DFT results

silver aluminum telluride (AgAlTe2) (Amm2) / HSE06 / density of states within about 0.4 eV of the Fermi level: 0.090 states/eV per atom
BP (P63/mmc), (0001) in-plane biaxial strain of -1.5% / B1WC / calculated band gap: 1.26 eV; vs experimental value: unstrained BP (F-43m): band gap 2.0 eV (300 K)
sodium molybdenum indium fluoride (NaMoIn2F6) (I4/mmm) / TPSSh / calculated band gap: 1.97 eV
LaHfSbO6 (P312) / GGA-PBEsol / static dielectric constant: 17.1
PbGe2Si3N8 (Pm) / MACE-MPA-0 (machine-learned potential) / volume: 12.4 Å³ per atom
Pb-Sn-Bi compound PbSnBi2 (Fm-3m) / MACE-MPA-0 (machine-learned potential) / volume: 30.5 Å³ per atom
LaYO2Te (I4mm), -2.4% biaxial strain in the (001) plane / GGA-PBEsol / electron effective mass: 5.08 electron masses
Ta2NbPO10 (Cm) / SCAN / electron effective mass: 1.09 electron masses
Fe2AlGe (Fmm2), spins alternating (001) planes / BEEF-vdW (remark: doubtful) / magnetic moment: 0.04 μB per atom
beryllium copper zirconium sulfide (BeCu2ZrS4) (I-42m) / GGA-PBEsol / volume: 17.9 Å³ per atom
vanadium telluride (VTe2) (Pnnm), cell parameters taken from MnTe2 / v2-sregTM / density of states within about 0.2 eV of the Fermi level: 0.606 states/eV per atom / largest spin moment on one atom: 1.084 μB
Ta-Ni compound Ta3Ni4 (I4/mmm) / GGA-PBEsol / density of states within about 0.2 eV of the Fermi level: 0.513 states/eV per atom
strontium oxide (SrO2) (Pnma), (001) in-plane biaxial strain of +0.8% / HSE06 / calculated smallest direct gap: 4.774 eV / median energy of the optical transitions: 11.66 eV
ordered Sn0.2Si0.8C (Cm) / GGA-PBEsol / hole mass (harmonic mean over directions): 0.622 m_e
sodium beryllium lead phosphide (Na2BePbP2) (P3m1) / HSE06 / volume: 21.9 Å³ per atom
MnTe (P42/mnm) / HSE06 (remark: not the ground state) / calculated band gap: 1.91 eV; vs experimental value: MnTe (NiAs type, P63/mmc): band gap 1.3 eV
Hf-Ni-Cd compound HfNi4Cd (F-43m) / TM / volume: 13.0 Å³ per atom
Cs-K-Bi compound CsKBi3 (Fmmm) / LDA / density of states within about 0.2 eV of the Fermi level: 0.306 states/eV per atom
chromium iron silicide (CrFe2Si3) (Cmmm) / LDA (remark: doubtful: it relaxed to a cell whose proportions differ from the given one's by over 8%) / calculated band gap: 0.00 eV
CuAgSi4As6 (Cm) / SG4 / volume: 21.1 Å³ per atom
Fe-Ni compound Fe3Ni (Cmmm) / RPA@PBEsol (remark: doubtful: it includes the strain energy of another functional's geometry) / formation energy: -0.04 eV per atom
Sn3GeO8 (C222) / mBJ / electron effective mass: 0.31 electron masses
Ba-Pd-Li-Ga compound Ba2PdLi3Ga4 (P-4m2) / GGA-PBEsol / density of states within about 0.2 eV of the Fermi level: 0.690 states/eV per atom
hafnium titanium selenide (Hf2TiSe6) (C2/m), ε = +1% along [010], all other strain components zero / r²SCAN+D3(BJ) / calculated band gap: 0.28 eV
Ni-Ag-Pd-In compound NiAgPd2In2 (P3m1), cell parameters taken from NiAgCu2In2 / rMS-RPBEl / density of states within about 0.2 eV of the Fermi level: 0.429 states/eV per atom
LiCo2SbSe4 (I-42m), (001) in-plane biaxial strain of -1.5% / WC / density of states within about 0.2 eV of the Fermi level: 0.872 states/eV per atom
K2NaLaF6 (I4/m), +1.5% biaxial strain in the (001) plane / HSE06 / calculated smallest direct gap: 8.284 eV
CaFeOTe (Cmcm) / HSE06 / largest spin moment on one atom: 3.548 μB
ZnAlGaSe2Te2 (C2) / PET-OMat-S (machine-learned potential) / shear modulus (Hill average): 21.31 GPa / Young's modulus (Hill average): 52.64 GPa / Poisson's ratio (Hill average): 0.235 / longitudinal speed of sound in a polycrystal: 3.579 km/s / transverse speed of sound in a polycrystal: 2.107 km/s / elastic Debye temperature: 227.8 K
Mg3Hg4Se7 (R3m), R3m order with 14% unlike pairs / SevenNet-0 (machine-learned potential) / volume: 29.2 Å³ per atom
ordered In0.5Al0.5Cl3 (C2), uniaxially strained by +1% along [100] / HSE06+D3 / longest distance from Al to its first shell of neighbours: 2.333 Å / mean transverse strain: -0.251 %
nickel antimonide (Ni7Sb) (Fm-3m) / PET-OMat-S (machine-learned potential) / longitudinal speed of sound in a polycrystal: 5.335 km/s / transverse speed of sound in a polycrystal: 2.662 km/s / elastic Debye temperature: 390.2 K